Computed values

Ta3W2 in C2/m / GGA-PBEsol / bulk elastic modulus 250 GPa; vs expt.: Ta0.6W0.4 (alloy, Im-3m): bulk modulus = 237.9 GPa (298 K, ultrasonic pulse superposition)
IrPd in I41/amd, No. 141 / HSE06 hybrid DFT / bulk elastic modulus 292 GPa
NiSn in C2/m / GGA-PBEsol / bulk elastic modulus 132 GPa
UPt4Sn in F-43m, No. 216 / MACE-MPA-0 (machine-learned potential) / bulk elastic modulus 177 GPa
Ni6CoSi7 in P4/mmm, No. 123, on the lattice of Ru6CoSi7 / GGA-PBEsol / bulk elastic modulus 120 GPa
La2NiFeSi4 in Amm2, No. 38 / PET-OMat-S (machine-learned potential) / bulk elastic modulus 94 GPa
Nb3ZnIn2 in P4/mmm, No. 123, on the lattice of Zr3ZnIn2 / SG4 / bulk elastic modulus 80 GPa
RbGeCl3 in R-3, No. 148 / GGA-PBEsol / bulk elastic modulus 8 GPa
Ru2NiPtSi2 in P4/mmm, No. 123 / r2SCAN meta-GGA / bulk elastic modulus 241 GPa
IrPt2Al4 in C2/m, No. 12 / PET-OMAD-S (machine-learned potential) / bulk elastic modulus 136 GPa
SrAg2GeS2Se2 in P21212, No. 18 / PET-OMAD-S (machine-learned potential) / bulk elastic modulus 42 GPa
CsBH2F2 in P-4m2, No. 115, Pmm2 order with 67% unlike pairs / SevenNet-l3i5 (machine-learned potential) / bulk elastic modulus 8 GPa